Computed values

We ran PBE+D3(BJ) on wurtzite MgSe and found that its bulk elastic modulus is 50 GPa. Measurements on MgSe (Fm-3m) find a bulk modulus of 62.8 GPa (powder, energy-dispersive X-ray diffraction under pressure).
We ran PET-MAD-S 1.6 (machine-learned potential) on Ru$_9$Pt [P$\bar{6}$m2] and found that its bulk elastic modulus is 266 GPa.
We ran PET-OMAD-S (machine-learned potential) on half-Heusler MgAuSn [F-43m] and found that its bulk elastic modulus is 72 GPa.
We ran GGA-PBE on Cd2P2O7 [C2/m] and found that its bulk elastic modulus is 103 GPa.
We ran PET-OMat-S (machine-learned potential) on Ta$_2$VP$_3$ [P$\bar{6}$] and found that its bulk elastic modulus is 142 GPa.
We ran GGA-PBE on RbLiH2 [P4/mmm] and found that its bulk elastic modulus is 16 GPa.
We ran PET-OMat-S (machine-learned potential) on Pt$_2$Pd$_2$GeSi$_3$ [Pm] and found that its bulk elastic modulus is 150 GPa.
We ran PET-MAD-S 1.6 (machine-learned potential) on In5AlP2As4 [Pm] and found that its bulk elastic modulus is 61 GPa.
When ReMoS$_2$Se$_2$ [P3m1] is calculated with PBE+D3(BJ), the bulk elastic modulus is 56 GPa.
When InFe$_3$O$_6$ [R3] is calculated with PET-OMat-S (machine-learned potential), the bulk elastic modulus is 172 GPa.
When dhcp Mg [P6$_3$/mmc] (P63/mmc symmetry prior to optimization) is calculated with PET-OMat-S (machine-learned potential), the bulk elastic modulus is 29 GPa. In experiments on Mg (hcp, P63/mmc), the bulk modulus is 35.4 GPa (polycrystal).
When Gd$_2$YO$_2$ [I4/mmm] is calculated with MACE-MPA-0 (machine-learned potential), the bulk elastic modulus is 60 GPa.
When Co [Fm$\bar{3}$m] is calculated with GGA-PBE, the bulk elastic modulus is 218 GPa. In the lab, it shows a bulk modulus of 187 GPa (fcc).
We ran GGA-PBEsol on simple cubic As and found that its bulk elastic modulus is 90 GPa. Experimentally, As (R-3m) has a bulk modulus of 59 GPa.
We ran PET-OMat-S (machine-learned potential) on IrCoNiAl [F-43m] and found that its bulk elastic modulus is 200 GPa.
When YInN$_2$ [R$\bar{3}$m] is calculated with PET-MAD-S 1.6 (machine-learned potential), the bulk elastic modulus is 186 GPa.
We ran GGA-PBEsol on cubic BaSnO$_3$ and found that its bulk elastic modulus is 151 GPa. Experimentally, it has a bulk modulus of 145.87 GPa (ceramic, 298 K, 95% dense, derived from measured E and G).
We ran PET-OMat-S (machine-learned potential) on zinc blende InAs [F$\bar{4}$3m] and found that its bulk elastic modulus is 49 GPa. When it is measured, the bulk modulus is 58 GPa.
When SiCO$_4$ [P2] is calculated with SevenNet-0 (machine-learned potential), the bulk elastic modulus is 90 GPa.
We ran PET-MAD-S 1.6+D3(BJ) (machine-learned potential) on Cd2Hg2S3Se [Pmm2] and found that its bulk elastic modulus is 57 GPa.
When In$_2$AlSb$_3$ [C222$_1$] is calculated with r2SCAN meta-GGA, the bulk elastic modulus is 47 GPa.
We ran GGA-PBEsol on NbAs [P6$_3$/mmc] and found that its bulk elastic modulus is 173 GPa. When NbAs (tetragonal, I41md) is measured, the bulk modulus is 179.6 GPa (powder, 300 K, high-pressure XRD).
We ran r2SCAN meta-GGA on Ca$_2$In$_2$O$_5$ [C2/c] and found that its bulk elastic modulus is 117 GPa.
We ran PET-MAD-S 1.6+D3(BJ) (machine-learned potential) on ordered In$_{0.5}$Ga$_{0.5}$S [R3m] and found that its bulk elastic modulus is 35 GPa.